Computed values

Task: estimate the PET-OMAD-S (machine-learned potential) result for K₃TlBr₄ [Pm3̄m, No. 221].
Answer: average volume per atom 35 Å³ per atom

Task: estimate the DFT-HSE06 result for Ga₃Al₂As₂Sb₃ [R3m, No. 160].
Answer: formation energy from the elements -0.4 eV atom⁻¹

Q: What does DFT-PBEsol give for mercury(II) telluride (HgTe) [F4̄3m, No. 216]?
A: The average volume per atom is 34 Å³ per atom.
Measurements on HgTe (F-43m) find a volume of 33.50 Å³/atom (diffraction).

Task: estimate the B3LYP result for BaWF₆ [R3̄m, No. 166] (in the unit cell of BaPbF₆) (remark: doubtful: a missing or small moment may come from starting with too little spin, or none).
Answer: calculated band gap 1.7 eV

Task: estimate the DFT-r2SCAN result for LaRuRh2B [P4/mmm].
Answer: N(E) within ~0.2 eV of EF 0.693 states/eV per atom, direction-averaged ωp 4.559 eV, unscreened plasma energy in the basal plane 4.311 eV, Drude plasma energy ħω_p along the c axis 5.020 eV, direction-averaged resistivity scaling figure of merit (ρ0λ) 11.11 10⁻¹⁶ Ω m² and ρ0λ within the basal plane 12.65 10⁻¹⁶ Ω m²

Task: estimate the DFT-PBEsol result for Mg₃Sc₃Pt₂ [P6̄2m, No. 189].
Answer: electrical resistivity at 300 K 37 micro-ohm cm

Q: What does r2SCAN+D3(BJ) give for Sn₄S₅Se₃ [Pm, No. 6]?
A: The harmonic mean of the directional hole effective masses is 0.640 m_e.

Task: estimate the DFT-HSE06 result for zinc-blende cadmium(II) selenide (+1% axial strain in the [110] direction).
Answer: calculated band gap 1.5 eV
Experiment gives unstrained CdSe (sphalerite, F-43m) a band gap of 1.7 eV (300 K, direct).

Task: estimate the DFT-PBEsol result for CsIrSe₂ [R3m, No. 160].
Answer: Debye temperature from elastic constants 233.2 K

Q: What does DFT (LDA) give for As₂SSe₂ [R3̄m, No. 166] (biaxially strained by +3% in the (0001) plane, cell otherwise fixed)?
A: The energy difference ΔE with respect to the unstrained lattice is 18.37 meV atom⁻¹ and the mean in-plane stress σ∥ (positive = tensile) is 4.422 GPa.

Task: estimate the DFT-r2SCAN result for LaPt₃Al₂ [P6/mmm, No. 191] (under +4.5% shear between [0001] and [112̄0]).
Answer: mean nearest-neighbor separation 2.645 Å, shortest bond length from Al to its first coordination sphere 2.515 Å and longest Al–neighbour distance in the first coordination sphere 2.613 Å

Task: estimate the DFT-HSE06 result for K2CdSnCl6 [R-3].
Answer: volumetric mass density 2.888 g/cm³, mean nearest-neighbor separation 2.766 Å, a 7.560 Å, unit-cell parameter c 18.19 Å and mean K–neighbor distance (9 nearest neighbors) 3.569 Å

Q: What does PET-MAD-S 1.6 (machine-learned potential) give for ZnSc₂SnN₄ [I4̄, No. 82] (remark: without LO-TO splitting)?
A: The ω_max(Γ) is 627 1/cm.

Q: What does revTPSS give for Sc2Ge [P-3m1]?
A: The N(E) within ~0.2 eV of EF is 1.200 states/eV per atom and the average electron speed at the Fermi level is 2.029 10⁵ m/s.

Task: estimate the PET-OMAD-S (machine-learned potential) result for MgZn₂S₃ [P4̄m2, No. 115].
Answer: average volume per atom 20 Å³ per atom

Q: What does DFT-HSE06 give for Sr₉PN₅ [Cm, No. 8]?
A: The volumetric mass density is 4.228 g/cm³, the mean nearest-neighbor separation is 2.588 Å, the a is 16.45 Å, the cell length b is 4.122 Å, the unit-cell parameter c is 10.45 Å and the conventional unit-cell parameter β is 99.32 °.